According to GGA-PBEsol, InAl3O6 (R3) (+0.75% biaxial strain in the (10-10) plane) has a unit cell dimension c of 13.44 Å, a calculated density of 5.032 g/cm3, an average nearest-neighbor distance of 1.907 Å, a d_min(In–first shell) of 2.068 Å, a d_max from In to its first coordination shell of 2.292 Å and an εzz (z normal to the (10-10) plane) of -0.511 %.
According to r²SCAN, rhombohedral Au2PCl (R3m, no. 160) has a computed band gap Eg of 0.00 eV.
At the SevenNet-0 (machine-learned potential) level, Li6ZnCl8 (Fm-3m) (remark: without LO-TO splitting) shows a top zone-centre optical mode of 356 cm-1.
According to GGA-PBEsol, trigonal Ga3InP4 (P3m1, no. 156) has a calculated density of 4.350 g/cm3, an average nearest-neighbor distance of 2.378 Å, an a-axis length of 3.907 Å, a unit cell dimension c of 12.93 Å and a ⟨d⟩ from the P site to its 4 NNs of 2.405 Å.
At the PBE+D4 level, trigonal In2SeS (P-3m1, no. 164) (biaxially strained by -4.5% in the (0001) plane) shows a computed band gap Eg of 1.23 eV.
At the HSE06@PBE level, trigonal In2Ga2SSe3 (P3m1, no. 156) (1 GPa) shows a computed band gap Eg of 1.29 eV.
At the Stillinger-Weber (force field) level, zinc-blende ZnSe (F-43m) (+2% biaxial strain in the (111) plane) shows an elastic strain energy of 6.612 meV atom⁻¹ and a mean biaxial stress (tension positive) of 2.386 GPa.
In experiments on unstrained FeF2 (rutile, P42/mnm), the ordered moment is 3.93 μB (single crystal, for Fe, high-energy nonresonant magnetic x-ray diffraction). At the rSCAN level, rutile-type FeF2 (biaxially strained by -1% in the (001) plane) shows a maximum spin magnetic moment on a single atom of 3.420 Bohr magnetons.
According to r2SCAN+D3(BJ), trigonal InGaS2 (P3m1, no. 156) has an electron effective mass m* of 0.20 mₑ.
According to revPBE+D3(BJ), a 2D slab of InTe has an ionisation energy of 4.99 eV.
At the GGA-PBE level, monoclinic Sc3GaAl2N6 (Cm, no. 8) shows a computed band gap Eg of 2.78 eV.
At the MACE-MPA-0 (machine-learned potential) level, Al4TeSeS2 (Fmm2) (remark: doubtful: it relaxed to a cell whose proportions differ from the given one's by over 8%) shows an atomic volume of 26.2 Å^3/atom.
According to TPSS, trigonal Cs2BaZrS4 (P-3m1, no. 164) has an electronic density of states near the Fermi level (within about 0.2 eV) of 0.965 states/eV per atom.
According to HSE06@PBE, Ge2Si (I-4m2) has a computed minimum direct band gap of 1.045 eV.
According to r²SCAN, trigonal LaYIn2O6 (P3m1, no. 156) (6 GPa) has a hole eff. mass (directional harmonic avg.) of 4.177 mₑ.
According to GGA-PBEsol, tetragonal HfZrSi2Se8 (I-4m2, no. 119) has an E_f of -0.75 eV/atom.
According to DFT-LDA, tetragonal WPt (P4/nmm, no. 129) (remark: without LO-TO splitting) has a top zone-centre optical mode of 219 cm-1.
At the r²SCAN level, trigonal InGa5N6 (P3m1, no. 156) shows an a-axis length of 3.244 Å, a unit cell dimension c of 15.94 Å, a calculated density of 6.260 g/cm3 and an average nearest-neighbor distance of 1.961 Å.
According to AM05, cubic Ag (Fm-3m, no. 225) has an electronic density of states near the Fermi level (within about 0.2 eV) of 0.270 states/eV per atom and an average band velocity magnitude at EF of 14.00 10⁵ m/s.
Measurements on Pt3Sn (Pm-3m) find a volume of 16.00 Å³/atom (diffraction). According to LAK, L12 Pt3Sn (Pm-3m) has an atomic volume of 17.0 Å^3/atom.
At the GFN1-xTB (tight binding) level, monoclinic HfTiV2N4 (P2/m, no. 10) (biaxially strained by +2% in the (001) plane) (remark: doubtful: it relaxed to a cell whose proportions differ from the given one's by over 8%) shows an atomic volume of 8.8 Å^3/atom.
At the GGA-PBEsol level, TaNiSi (F-43m) shows an electronic density of states near the Fermi level (within about 0.2 eV) of 0.720 states/eV per atom, an average band velocity magnitude at EF of 3.859 10⁵ m/s, a GH of 79.33 GPa, a VRH Young's modulus of 210.5 GPa, a C11 of 305.4 GPa and a C12 of 151.5 GPa.
At the PBE0@PBE level, cubic PbHfMoO6 (F-43m, no. 216) (at the lattice parameters of BaHfMoO6) shows a computed band gap Eg of 3.70 eV.
At the GGA-PBEsol level, rhombohedral Ni3In2PBr (R3m, no. 160) shows a lowest optical phonon frequency at Γ (imaginary shown as negative) of 85.46 cm-1.